tantalum tungsten boride TaW15B16 in #5
functional: r2SCAN meta-GGA
density: 15.53 g/cm³
energy above competing phases: 13 meV/atom
cohesive energy: 7.48 eV/atom
states at Fermi level: 0.37 per eV per atom

Ag2TeS3 in Cc
functional: DD-r2SCANH with spin-orbit coupling
calculated band gap: 1.9 eV

byströmite (MgSb2O6)
functional: r2SCAN meta-GGA
depth of the self-trapped hole's level: 1.26 eV
hole self-trapping energy: 0.20 eV

IrIn24As7Se24 in #8
functional: r2SCAN+rVV10
shear modulus: 16 GPa
Young's modulus: 42 GPa

Cr2UO6 in P-31m
functional: HSE06 hybrid DFT
calculated least direct gap: 2.75 eV
calculated band gap with spin-orbit coupling: 2.59 eV

CsCl-type AuMg, (111) surface
functional: r2SCAN meta-GGA
surface energy: 1.1 J/m2

Co3Ir intermetallic in #221, dilute limit of Ni doping
functional: r2SCAN meta-GGA
heat of solution of Ni: 0.00 eV
heat of solution of Ni at saturation: 0.08 eV
change of volume by one atom of Ni: -4.5 Å³

BaPd2S4 in P21/m, neutral Pd vacancy, Pd-rich
functional: r2SCAN+rVV10
formation energy: 2.5 eV

Y2C electride in R-3m, (10-17) surface
functional: r2SCAN+D4
work function: 2.9 eV
experiment: Y2C (R-3m): work function 2.9 eV (polycrystal, photoelectron spectroscopy)

palladium indium selenide PdIn7Se20 in #1, (1-10) surface
functional: r2SCAN+rVV10
surface energy: 0.1 J/m2

lutetium germanide Lu5Ge3 in #193
functional: r2SCAN meta-GGA
shear modulus: 65 GPa
Young's modulus: 155 GPa

CaMg3Cu intermetallic in #62, (101) surface, slab: large
functional: RPBE
adsorption energy of H by RPBE: -0.32 eV
adsorption energy of S by RPBE: -2.64 eV
adsorption energy of H less that of S by RPBE: 2.32 eV

barium silver tin sulfide BaAg2SnS4 in #152
functional: HSE06 hybrid DFT
calculated band gap: 2.0 eV
experiment: BaAg2SnS4 (I222): band gap 1.77 eV (powder, UV-Vis-NIR diffuse reflectance)

Cd2GeS4 in #121
functional: HSE06 hybrid DFT
bulk modulus in HSE06: 34 GPa
shear modulus in HSE06: 15 GPa
Young's modulus in HSE06: 40 GPa

barium iron tungsten oxide Ba3Fe2WO9 in #186
functional: r2SCAN meta-GGA
volume: 14 Å³/atom

lead uranium oxide PbUO4 in #57, (100) surface
functional: r2SCAN+rVV10
semilocal electron affinity: 3.28 eV
semilocal ionisation energy: 4.90 eV

MgSn(AsO4)2 in C2/m
functional: HSE06 hybrid DFT
net magnetic moment: 0.0 μB/atom

HgGe2O5 in #2
functional: HSE06 hybrid DFT
calculated band gap: 2.7 eV

KCo2In9 intermetallic in #191
functional: r2SCAN+rVV10
remark: the magnetic order is undecided
net magnetic moment: 0.0 μB/atom

delta-ULu6O12
functional: r2SCAN+rVV10
volume: 13 Å³/atom

lithium silver antimonide LiAg4Sb in #65, (041) surface
functional: r2SCAN meta-GGA
work function: 4.1 eV

silver rhodium sulfide AgRhS2 in #11, start: r²SCAN
functional: G0W0 from r2SCAN
least direct gap by G0W0 from r2SCAN: 1.62 eV
excess of the least direct gap over the band gap by G0W0 from r2SCAN: 0.29 eV

Ag8In3 intermetallic in #11
functional: r2SCAN meta-GGA
volume: 19 Å³/atom

Hf3Nb2Ga3 intermetallic in #193, (11-22) surface
functional: r2SCAN meta-GGA
surface energy: 2.2 J/m2